Computed values

* tetragonal BTO (No. 99), (001) biaxial strain, ε = +0.75%: PBEsol lowest optical-branch frequency at the BZ center (negative for an imaginary mode) -168.4 cm-1, mean electronic dielectric constant ε$_∞$ 6.386, n$_{avg}$ (long-wavelength limit, mean over directions) 2.527 [experimental value: unstrained BaTiO3 (P4mm): refractive index 2.365 (at 546 nm); unstrained BaTiO3 (tetragonal perovskite, P4mm): electronic permittivity 5.3 (single crystal, ellipsometry)]
* w-boron nitride (No. 186), uniaxially strained by +3% along [0001], zero transverse strain: r²SCAN lowest optical-branch frequency at the BZ center (negative for an imaginary mode) 479.5 cm-1, mean electronic dielectric constant ε$_∞$ 4.521 [experimental value: unstrained BN (cubic, F-43m): electronic permittivity 4.5 (300 K)]
* AlBNP (P-6m2): LDA lowest optical-branch frequency at the BZ center (negative for an imaginary mode) 51.42 cm-1
* CuAl (P-6m2), -1.5% uniaxial strain along [0001]: LDA lowest optical-branch frequency at the BZ center (negative for an imaginary mode) 191.1 cm-1
* NiFePBr, isolated sheet, uniaxially strained in-plane by -1.6%, normal to a shortest lattice vector: PBEsol lowest optical-branch frequency at the BZ center (negative for an imaginary mode) 81.70 cm-1
* SbBP$_2$ (No. 164): rev-vdW-DF2 lowest optical-branch frequency at the BZ center (negative for an imaginary mode) -39.17 cm-1
* ZnGeBr$_6$, isolated sheet: LDA lowest optical-branch frequency at the BZ center (negative for an imaginary mode) 56.74 cm-1
* ordered Cd$_{0.5}$Hg$_{0.5}$S (No. 115), (001) biaxial strain, ε = -2.25%: MACE-MPA-0 (machine-learned potential) lowest optical-branch frequency at the BZ center (negative for an imaginary mode) 29.86 cm-1
* Mg$_2$ZnO$_3$ (No. 71), (010) biaxial strain, ε = -2.4%: PBEsol lowest optical-branch frequency at the BZ center (negative for an imaginary mode) 185.6 cm-1, mean electronic dielectric constant ε$_∞$ 3.721
* BaAlSi (No. 187), (0001) biaxial strain, ε = -1%: PBEsol lowest optical-branch frequency at the BZ center (negative for an imaginary mode) 112.4 cm-1
* Cd$_2$SnSe$_2$Te (No. 139): MACE-MPA-0 (machine-learned potential) lowest optical-branch frequency at the BZ center (negative for an imaginary mode) -38.17 cm-1
* SnSi$_5$ (No. 156): SevenNet-l3i5 (machine-learned potential) lowest optical-branch frequency at the BZ center (negative for an imaginary mode) 75.69 cm-1